According to HSE06+D3, orthorhombic Sn$_2$ZnNa$_2$S$_6$ in Fdd2 has a lattice parameter a of 12.840 Å, a lattice parameter b of 23.194 Å and a unit-cell edge length c of 7.144 Å. When Sn2ZnNa2S6 (Fdd2) is measured, a = 12.951, b = 23.58, c = 7.285 Å (293 K, diffraction, on the paper's own axes).
At the BEEF-vdW level, rhombohedral RbBO$_2$ in R$\bar{3}$c shows a lattice parameter a of 13.455 Å and a unit-cell edge length c of 7.967 Å. Experimentally, it has a = 13.157, c = 7.743 Å (293 K).
At the r2SCAN+D4 level, A15 GaCr$_3$ shows a lattice parameter a of 4.834 Å. In experiments on it, a = 4.645 Å (Cr3Si type).
At the rVV10 level, CsCl-type RhHo shows a lattice parameter a of 3.432 Å. In experiments on RhHo (Pm-3m), a = 3.387 Å (CsCl type).
At the r2SCAN+D3 level, B2 HfRu in Pm-3m shows a lattice parameter a of 3.218 Å. Measurements on HfRu (Pm-3m) find a = 3.233 Å (diffraction).
According to r2SCAN meta-GGA, Ba2V4Te3O18 in C2/c has a lattice parameter a of 19.897 Å, a lattice parameter b of 5.672 Å, a unit-cell edge length c of 14.824 Å and a crystallographic angle β of 99.09 degrees.
At the r2SCANh level, tetragonal Au$_2$Hf in I4/mmm shows a lattice parameter a of 3.544 Å and a unit-cell edge length c of 8.731 Å. In experiments on Au2Hf (I4/mmm), a = 3.52 Å (MoSi2 type).
At the DFT (PBEsol) level, wolframite-type TaInO$_4$ shows a lattice parameter a of 4.835 Å, a lattice parameter b of 5.804 Å, a unit-cell edge length c of 5.163 Å and a crystallographic angle β of 91.24 degrees. In experiments on it, a = 4.829, b = 5.779, c = 5.159 Å (powder XRD, on the paper's own axes).